trigonal Mo1 Nb1 W1 (P3m1); r²SCAN; density of states within about 0.2 eV of the Fermi level: 0.463 states/eV per atom; mean Fermi velocity: 8.023 10⁵ m/s
B1 SrSe, +1% biaxial strain in the (001) plane; WC; hole mass (harmonic mean over directions): 0.406 m_e
tetragonal ordered Hf₀.₇₅Zr₀.₂₅N (I4/mmm), +1.2% biaxial strain in the (110) plane; GGA-PBE; lattice constant a: 4.565 Å; lattice constant c: 9.216 Å; density: 11.81 g/cm³; mean distance to the nearest neighbour: 2.277 Å; shortest distance from N to its first shell of neighbours: 2.268 Å; longest distance from N to its first shell of neighbours: 2.340 Å
Al6C5 (C2/m); SevenNet-0 (machine-learned potential); lowest optical phonon at the zone centre (negative if imaginary): -124.1 cm⁻¹
InGa2As3 (I-4m2); PBE+D3(BJ) (remark: without LO-TO splitting); highest zone-center phonon: 255 cm⁻¹
orthorhombic N2 O1 Si2 (Cmc2₁), +1% biaxial strain in the (001) plane; MACE-MPA-0 (machine-learned potential) (remark: without LO-TO splitting); highest zone-center phonon: 1012 cm⁻¹
trigonal ordered Si₁.₅Ge₀.₅C (P3m1), at 1.5 GPa; GFN1-xTB (tight binding); density of states within about 0.4 eV of the Fermi level: 0.280 states/eV per atom
monoclinic In2 O3 (C2/m); GGA-PBEsol; volume: 13 Å³ per atom; vs experiment: In2 O3 (R-3c): volume 12.61 Å³/atom (diffraction)